formula & symmetry & system & observed & theory & remark & result \\
\hline
CdSiAsP & I212121 & - & - & r2SCAN & - & average volume per atom 23 Å³ per atom \\
NaSrZrSbO6 & F-43m & - & - & r2SCAN & - & ρ 5.30 g cm⁻³; energy relative to competing phases 10 meV/atom; cohesive energy E_c 5.48 eV/atom \\
WAlB MAB phase & - & - & - & the Boltzmann equation for a metal (r2SCAN, scaled by Ziman's formula, with PBEsol's spin-orbit correction) & - & electrical resistivity due to phonon scattering at 77 K in the Ziman approximation, using r2SCAN with any correction for spin-orbit interaction 2.96 μΩ cm \\
Cu2MgIn2S5 & Cm & (100) surface plane & - & r2SCAN+rVV10 & may be polar & surface energy γ 0.8 J/m^2 \\
monoclinic FeGe & - & (110) surface plane & - & r2SCAN & - & surface energy γ 1.3 J/m^2 \\
Ti3CO2 & Fddd & (102) surface plane & - & r2SCAN & - & surface energy γ 1.6 J/m^2 \\
Zn2Al2S5 & P21 & - & - & r2SCAN & - & lattice contribution to the thermal conductivity at 300 K, maximized over direction (Boltzmann equation, r2SCAN functional) 10.48 W m⁻¹ K⁻¹ \\
Ba2Ta2O7 & Cmcm & - & - & an optimally tuned hybrid (PBE-based) & - & tuned SR EXX fraction 24.9 %; spatial spread of the Wannier orbital on which the hybrid functional is tuned 1.43 Å² \\
stannite Cu2ZnSiTe4 & I-42m & - & - & r2SCAN+rVV10 & - & upshift of the highest-wavenumber Raman line at 1% compressive linear strain 12.1 cm^-1 \\
PrTiN2 & Pmmn & - & - & linear response in r2SCAN & - & λ 0.90 \\
Sr4GeN4 & P-1 & NM calculation & - & r2SCAN+rVV10 & - & ΔE_f -0.8 eV/atom \\
La4GeP2 & I-42d & - & - & r2SCAN+rVV10 & - & total magnetic moment per atom 0.0 μ_B/atom \\
DyNi2Ga & Pmma & - & - & phonons alone in r2SCAN, at 300 K & - & electron λ_mfp (300 K, r2SCAN, any SOC correction applied) 9.2 nm; electron-phonon resistivity ρ_e-ph at T = 300 K 15.89 μΩ cm \\
InGaO3 II & - & - & - & a photodiode's simulation (drift-diffusion, with HSE06's gap and AMSET on r2SCAN's bands) & - & bandwidth × quantum efficiency 0.00 GHz; QE at 355 nm 0.00 % \\
BaSb2O6 & P-31m & (0001) surface plane & - & r2SCAN+rVV10 & - & VBM depth below vacuum 4.7 eV \\
MgTi4N5 & Immm & - & - & r2SCAN & - & r2SCAN plasma frequency 5.11 eV; r2SCAN resistivity of a square wire of width 8 nm at 300 K 32.2 μΩ cm; r2SCAN electron-phonon resistivity at 77 K in the Ziman approximation 2.87 μΩ cm; r2SCAN Drude scattering time τ at 300 K 5.6 fs; temperature coefficient of the phonon-limited resistivity at 300 K in r2SCAN 0.433 % per K; ρ_max/ρ_min over crystal directions in r2SCAN 2.02 \\
Ga4SnSb2Se & I-4 & temperature: 600, bands: hse06 & - & Boltzmann transport at a constant relaxation time (r2SCAN's bands fitted to HSE06's, with spin-orbit coupling) & - & thermopower of the undoped material at 600 K -208 μV K⁻¹ \\
ScInS3 & I41/amd & - & - & HSEsol & - & ΔE_f -1.4 eV/atom \\
ScAgSn2 & P4/mmm & - & - & r2SCAN & - & width of the spectral range with hyperbolic behavior 0.00 eV; CIELAB chroma 6; L* colour parameter 84; CIELAB a* -2; b* component in CIE L*a*b* color space 6; lowest principal plasma energy 5.40 eV \\
Li2Au6Ga & P42/mnm & - & - & r2SCAN & - & total magnetic moment per atom 0.0 μ_B/atom \\
NaCaBe2(BO3)2F & Cc & - & volume 10.10 Å³/atom (293 K, diffraction) & r2SCANh & - & average volume per atom 10 Å³ per atom \\
inverse trirutile Cr2WO6 & P42/mnm & - & - & Boltzmann equation in r2SCAN+U & without scattering by spins & r2SCAN+U Boltzmann-transport phonon thermal conductivity anisotropy factor (highest/lowest direction) at T = 300 K 1.09; lowest directional κ_L at 300 K (r2SCAN+U, phonon BTE) 25.87 W m⁻¹ K⁻¹; average lattice thermal conductivity at 300 K from the Boltzmann transport equation with r2SCAN+U 26.63 W m⁻¹ K⁻¹ \\
orthorhombic La2TiO5 & - & - & density 5500 kg/m³ & r2SCAN & - & ρ 5.44 g cm⁻³; energy relative to competing phases -24 meV/atom; cohesive energy E_c 7.02 eV/atom \\
HfIrAl5 & P4/mmm & (112) surface plane & - & r2SCAN & - & work function Φ 4.6 eV \\